Compound; Space group; System; Method; Mean atomic volume [Å³/atom]; observed
BaHfH₆; R-3m; -; PET-OMAD-S (machine-learned potential); 8.8; -
Ce₂MnN₂Cl₂; I4/mmm; +1% strain applied along the [001] axis; DFT (PBEsol); 16.1; -
Pd3In2Bi2; C2/m; -; DFT (PBEsol); 21.5; -
NaTl-type LiIn; -; -; DFT (PBEsol); 19.5; volume = 19.53 Å³/atom (diffraction)
SiO₂; Ima2; +1.5% equibiaxial strain in (100); MACE-MPA-0 (machine-learned potential); 18.8; unstrained SiO2 (P3221): volume = 12.57 Å³/atom (diffraction)
GaAl₂PAs₂; P3m1; -1.5% strain applied along the [0001] axis; PET-MAD-S 1.6 (machine-learned potential); 21.8; -
ordered Cd₀.₅Hg₀.₅Se; P-4m2; +0.5% equibiaxial strain in (001); Stillinger-Weber (force field); 28.1; -
BaCoS₂; P4/nmm; -; DFT (PBEsol); 20.2; volume = 23.32 Å³/atom (diffraction)
ordered Mg₀.₂₅Zn₀.₇₅O; Cc; -2% equibiaxial strain in (001); r2SCAN meta-GGA; 11.6; -
ZrSiC₂; P6₃mc; -; AM05; 13.1; -
Zn₄GeSiO₈; I-4; -; DFT (PBEsol); 11.7; -
Pb₄SSeTe₂; Pmm2; -; PET-OMAD-S (machine-learned potential); 30.3; -